First-principles data

La₂BiH₃ [C2/m]; r²SCANh; V/N: 19.3 Å³/atom
LuCrF6 [Fm-3m]; r²SCAN+U; current spin polarization P (maximized over direction): 0.0 %; maximal altermagnetic spin-splitting energy: 0.00 eV; average altermagnetic (AM) splitting of opposite-spin bands: 0.000 eV
lithium chromium oxide [Fd-3m]; r2SCAN; net magnetic moment μ: 0.00 μ_B/atom
lithium nitride [Pm-3m]; r2SCAN; ΔE_f: -0.44 eV/atom [lab value: Li3N (P6/mmm): formation enthalpy = -164.6 kJ/mol, or -0.4265 eV/atom (298 K)]
Be2Al2O5 [C2/m]; r²SCAN0; theoretical E_g: 9.82 eV
BaSeO3 [P21/c]; PBE; net magnetic moment μ: 0.00 μ_B/atom
ThIr₂As₂ [P4/nmm]; r2SCAN; V/N: 18.5 Å³/atom
Sr2Bi [I4/mmm]; r²SCAN+rVV10; V/N: 38.7 Å³/atom [lab value: volume = 36.98 Å³/atom (diffraction)]
Hf₂GeO₆ [C2/c]; PBE; theoretical E_g: 3.12 eV
KAgO₂ [Cmcm]; HSE06; net magnetic moment μ: 0.00 μ_B/atom
Cu7O8 [P2/m]; r2SCAN; theoretical E_g: 0.00 eV
GdH2 [Fm-3m]; PBE; net magnetic moment μ: 0.00 μ_B/atom
BaLa₃O₄N [Cmc2₁]; PBE; theoretical min. direct gap: 1.55 eV
carbon dioxide [Pa-3]; HSE06; theoretical E_g: 8.63 eV
Rb2Ni3O4 [R-3m]; HSE06; theoretical E_g: 3.58 eV
lead hydroxyiodide [C2/m]; r2SCAN; density: 6.55 g/cc; energy above the convex hull of competing phases: -30 meV per atom; atomization energy per atom: 3.36 eV/atom [lab value: Pb(OH)I (orthorhombic): density = 6.83 g/cm³ (293 K)]
V4Al [I4/mmm]; r2SCAN; density: 5.44 g/cc; atomization energy per atom: 4.62 eV/atom; DOS at E_F: 0.74 per eV per atom
Na₃Mn₂SbO₆ [C2/m]; Slack's formula on r²SCAN+U's elastic constants; phonon thermal conductivity at T = 300 K (Slack model): 8.7 W/m·K
NaCu₂O₂ [Pnma]; r2SCAN; theoretical E_g: 0.89 eV [lab value: optical gap = 2.25 eV (for light polarised along the Cu²⁺ chains, between 7 and 300 K, by spectroscopic ellipsometry, on a single crystal)]
HeCoF₃ [I4/mcm]; HSE06; theoretical E_g: 4.07 eV
LiBaCuS₂ [P4/nmm]; r²SCAN+rVV10; V/N: 19.4 Å³/atom
Tl₂GeSiTe₄ [I-42m]; r²SCAN+rVV10; V/N: 31.3 Å³/atom
LaPdZn [Pnma]; r2SCAN; ΔE_f: -0.72 eV/atom
YScS₃ [Pnma]; HSE06; V/N: 21.2 Å³/atom
LiMg₂AlTe₄ [Pc]; HSEsol; theoretical min. direct gap: 3.05 eV; density: 3.96 g/cc
Er₂RhPt [P4/mmm]; r2SCAN (remark: 4f moments left out); net magnetic moment μ: 0.00 μ_B/atom
U₅N₆S₄ [I4/mmm]; r2SCAN; net magnetic moment μ: 0.27 μ_B/atom
LaPt2Al3 [C2/m], temperature: 1600; PET-MAD; average linear CTE (300–1600 K, MD with a universal MLIP): 12.9 ppm/°C; thermal expansion anisotropy (max − min over the cell axes) from 300 K to 1600 K in MD with a universal interatomic potential: 3.1 ppm/°C
potassium nitrate [R3m]; r2SCAN; V/N: 15.1 Å³/atom [lab value: volume = 15.04 Å³/atom (123 K, diffraction)]
iron orthosilicate [R3m]; r2SCAN; net magnetic moment μ: 1.14 μ_B/atom
LuThPd₂ [Pmc2₁]; r2SCAN; net magnetic moment μ: 0.00 μ_B/atom
ScVF₆ [R-3]; r²SCAN+U; ΔE_f: -3.73 eV/atom